With BEEF-vdW, we obtain for rhombohedral Hg3KNa2PSb (R3m) a DOS near EF (about ±0.2 eV) of 0.537 states/eV per atom. With LDA (VWN), we obtain for tetragonal Ag4Al5Ni (P4/mmm) a DOS near EF (about ±0.2 eV) of 0.330 states/eV per atom. Calculations on tetragonal Ba2MnO2Sb2Zn2 (I4/mmm) with r2SCAN yield a DOS near EF (about ±0.2 eV) of 0.045 states/eV per atom, a spin polarisation near the Fermi level of 54.64 % and a max. atomic spin moment ms of 4.270 μ_B. Calculations on trigonal Al3Ir (P-3m1) with SG4 yield a DOS near EF (about ±0.2 eV) of 0.413 states/eV per atom, a direction-averaged ωp of 6.336 eV, an intraband plasma frequency ωp (E ∥ ab) of 6.349 eV, a c-axis unscreened plasma energy of 6.310 eV, a ρ0λ averaged over transport directions of 9.953 10⁻¹⁶ Ω m² and a resistivity–mean free path product in the basal plane of 10.07 10⁻¹⁶ Ω m². With LDA (VWN), we obtain for orthorhombic Pd2Pt (Cmcm) a DOS near EF (about ±0.2 eV) of 1.964 states/eV per atom. With SCAN+rVV10, we obtain for Nb3WSn2 (Amm2) a DOS near EF (about ±0.2 eV) of 0.472 states/eV per atom. With LDA, we obtain for hexagonal ordered Zr0.5Ti0.5B2 (P6/mmm) a DOS near EF (about ±0.2 eV) of 0.122 states/eV per atom. Calculations on cubic AuIn2 (Fm-3m) (+1.6% uniaxial deformation along [111], cell otherwise fixed) with AM05 yield a DOS near EF (about ±0.2 eV) of 0.348 states/eV per atom, an average band velocity magnitude at EF of 11.74 10⁵ m/s, a strain energy Es of 1.735 meV/atom and a uniaxial normal stress (compression negative) of 1.604 GPa. With OFR2, we obtain for orthorhombic AuCaLaPd (Amm2) a DOS near EF (about ±0.2 eV) of 0.672 states/eV per atom and an average band velocity magnitude at EF of 4.202 10⁵ m/s. With r2SCAN, we obtain for AlB2 (P6/mmm) (+2.4% uniaxial strain along [11-20], other dimensions held) a DOS near EF (about ±0.2 eV) of 0.116 states/eV per atom, a strain energy Es of 9.112 meV/atom and a uniaxial normal stress (compression negative) of 13.80 GPa. With LDA, we obtain for tetragonal AsBaHHg (P4/nmm) a DOS near EF (about ±0.2 eV) of 0.123 states/eV per atom. With PBEsol+SOC, we obtain for trigonal AgZn (P-3m1) a DOS near EF (about ±0.2 eV) of 0.281 states/eV per atom and an average band velocity magnitude at EF of 10.02 10⁵ m/s. Calculations on tetragonal AgPdY2 (P4/mmm) (+2% equibiaxial strain in (110), other strain components zero) with PBEsol yield a DOS near EF (about ±0.2 eV) of 0.788 states/eV per atom and a ⟨σ∥⟩ (tension positive) of 3.389 GPa. With PBEsol, we obtain for hexagonal Al2CuIr (P63mc) a DOS near EF (about ±0.2 eV) of 0.404 states/eV per atom, a polycrystalline shear modulus in the Voigt-Reuss-Hill approximation of 56.51 GPa, a Young's modulus (Voigt–Reuss–Hill average) of 151.6 GPa, a C11 of 256.4 GPa, a C12 of 99.93 GPa and a C13 of 119.6 GPa. With LDA, we obtain for rhombohedral BaInPtZn (R3m) a DOS near EF (about ±0.2 eV) of 0.499 states/eV per atom and an average band velocity magnitude at EF of 4.808 10⁵ m/s. Calculations on orthorhombic Ag3GeZr2 (Pmm2) (with the lattice vectors of Zr2Zn3Ge) with N12 yield a DOS near EF (about ±0.2 eV) of 0.657 states/eV per atom. Calculations on In3NPSb (P3m1) with LDA yield a DOS near EF (about ±0.2 eV) of 0.199 states/eV per atom. Calculations on CuAl2-type FeGe2 (3 GPa) with HSE06 yield a DOS near EF (about ±0.2 eV) of 0.220 states/eV per atom, a spin polarisation near the Fermi level of 45.94 % and a max. atomic spin moment ms of 2.581 μ_B. As measured, FeGe2 (I4/mcm) at ambient pressure has an ordered moment of 1.2 μB (for Fe). Calculations on tetragonal Ba2Sb (I4/mmm) with rMGGAC (remark: doubtful) yield a DOS near EF (about ±0.2 eV) of 0.402 states/eV per atom. With OFR2, we obtain for rhombohedral ordered Zr0.5Ti0.5N (R-3m) a DOS near EF (about ±0.2 eV) of 0.397 states/eV per atom and an average band velocity magnitude at EF of 6.754 10⁵ m/s. With r2SCAN, we obtain for rhombohedral As2Ga5N2P (R3m) (with the lattice vectors of Al5N2PAs2) a DOS near EF (about ±0.2 eV) of 0.069 states/eV per atom. Calculations on B2 MnPd (Pm-3m) (+1.8% shear strain between [110] and [001]) with r2SCAN (remark: not the ground state) yield a DOS near EF (about ±0.2 eV) of 0.508 states/eV per atom, a spin polarisation near the Fermi level of -46.01 %, a max. atomic spin moment ms of 4.232 μ_B, a strain energy Es of 1.228 meV/atom and a stress in shear of 1.438 GPa. As measured, unstrained MnPd (CuAuI type, P4/mmm) has an ordered moment of 4.4 μB (for Mn, 298 K, neutron diffraction). Calculations on trigonal LaPd2Sb2Sr (P-3m1) with AM05 yield a DOS near EF (about ±0.2 eV) of 0.390 states/eV per atom. With HSE06, we obtain for hexagonal Cu2GaInTi2 (P-6m2) a DOS near EF (about ±0.2 eV) of 0.524 states/eV per atom.